DFT results

Ca2ZnHfS5 (space group Cmc21)
functional: r²SCAN
root-mean-square displacement of Ca along one axis at 298 K: 0.116 Å
root-mean-square displacement of Zn along one axis at 298 K: 0.118 Å
root-mean-square displacement of Hf along one axis at 298 K: 0.091 Å
root-mean-square displacement of S along one axis at 298 K: 0.094 Å

Rb2NaMnF6 (space group I4/mmm)
functional: r²SCAN+U
root-mean-square displacement of Rb along one axis at 298 K: 0.119 Å
root-mean-square displacement of Na along one axis at 298 K: 0.104 Å
root-mean-square displacement of Mn along one axis at 298 K: 0.085 Å
root-mean-square displacement of F along one axis at 298 K: 0.126 Å

Rb₂PtH₄ (space group P4₂/mnm, no. 136)
functional: r²SCAN
mean vibrational wavenumber of the Rb sublattice: 71 cm^-1
mean vibrational wavenumber of the Pt sublattice: 78 cm^-1
mean vibrational wavenumber of the H sublattice: 1079 cm^-1

K2Te2O5 (space group P21/c)
functional: r²SCAN
Fröhlich coupling constant α for electrons: 4.78
polaron binding energy for electrons: 212 meV
Fröhlich coupling constant α for holes: 6.09
effective longitudinal optical phonon frequency: 42 meV

Sr₂ZnAsP (space group Cmc2₁, no. 36), temperature: 300 K
functional: r²SCAN+rVV10
median speed of heat-carrying phonons along the lowest-κ direction: 1.9 km s⁻¹
κ-weighted median phonon lifetime for transport along the least conductive direction: 7.1 ps

pyrite-type RuTe₂
functional: HSE06
electronic part of the relative permittivity (ε_el): 14.8
index of refraction: 3.85
birefringence magnitude: 0.000
electronic zero-frequency reflectivity R(0): 0.345
clamped-ion polarisability: 13.1 Å³ per formula unit

CaAg2GeS4 (space group I222)
functional: r²SCAN
remark: signs depend on the cell's orientation
piezoelectric constant d14: 64.4 pC/N
piezoelectric constant d25: 29.7 pC/N
piezoelectric constant d36: 64.2 pC/N

Sr₂Hf₃O₈ (space group C2/m, no. 12), temperature: 600 K
functional: r²SCAN
lattice contribution to the thermal conductivity along a within one grain of size 100 nm: 1.8 W m-1 K-1
intragranular κ_lat along the b axis (grain size 100 nm): 2.7 W m-1 K-1
phonon thermal conductivity in the c direction inside one 100 nm grain: 3.0 W m-1 K-1

Y₄C₃ (space group I4̄3d, no. 220), p-type carriers
functional: HSE06 + SOC
thermopower S with 1e+18 carriers/cm³ at 900 K: 584 uV/K
thermopower S with 1e+19 carriers/cm³ at 900 K: 391 uV/K
thermopower S with 1e+20 carriers/cm³ at 900 K: 204 uV/K
thermopower S with 1e+21 carriers/cm³ at 900 K: 68 uV/K

MnSc₂Se₂S₂ (space group Cm, no. 8)
functional: r²SCAN and PBEsol+U
elastic modulus c46: -0.4 GPa

In₅As₃Se₃ (space group Pmm2, no. 25), negative charge carriers (e⁻)
functional: r²SCAN + SOC
remark: The undoped crystal's own electrons and holes change the coefficient by 10 μV/K or more up to 10¹⁸ per cm³ at 600 K and up to 10¹⁸ at 900 K, and the second set's often at heavier doping and lower temperature too. Those values hang on the gap, and on giving electrons and holes the same relaxation time. r2SCAN usually makes a gap too narrow. HSE06 gives these bands a gap of 0.85 eV
thermopower S with 1e+18 carriers/cm³ at 300 K: -181 uV/K
thermopower S with 1e+19 carriers/cm³ at 300 K: -59 uV/K

LiHoS₂ (space group R3̄m, no. 166)
functional: r²SCAN
root-mean-square displacement of Li along one axis at 298 K: 0.190 Å
root-mean-square displacement of Ho along one axis at 298 K: 0.087 Å
root-mean-square displacement of S along one axis at 298 K: 0.089 Å

CoNiSi₄ (space group P4/mmm, no. 123)
functional: r²SCAN
maximum phonon energy: 54 meV

MnTa₄S₈ (space group P6₃/mmc, no. 194)
functional: r²SCAN
r.m.s. amplitude of thermal vibration of Mn along the c-axis at T = 298 K: 0.077 Å
rms vibrational amplitude of manganese in a direction perpendicular to c at 298 K: 0.097 Å
r.m.s. amplitude of thermal vibration of Ta along the c-axis at T = 298 K: 0.073 Å
rms vibrational amplitude of tantalum in a direction perpendicular to c at 298 K: 0.062 Å
r.m.s. amplitude of thermal vibration of S along the c-axis at T = 298 K: 0.077 Å
rms vibrational amplitude of sulfur in a direction perpendicular to c at 298 K: 0.072 Å

ZrCuSiAs-type LaZnAsO
functional: r²SCAN
calculated minimum vertical gap between the valence and conduction bands: 0.88 eV
expt.: band gap 1.5 eV (tetragonal ZrCuSiAs-type, quoted from earlier work)

LaNi₂AsN (space group Cmcm, no. 63)
functional: r²SCAN
room-temperature resistivity: 38 μΩ·cm
expt.: resistivity 350 μΩ cm (polycrystal, 295 K, DC resistivity)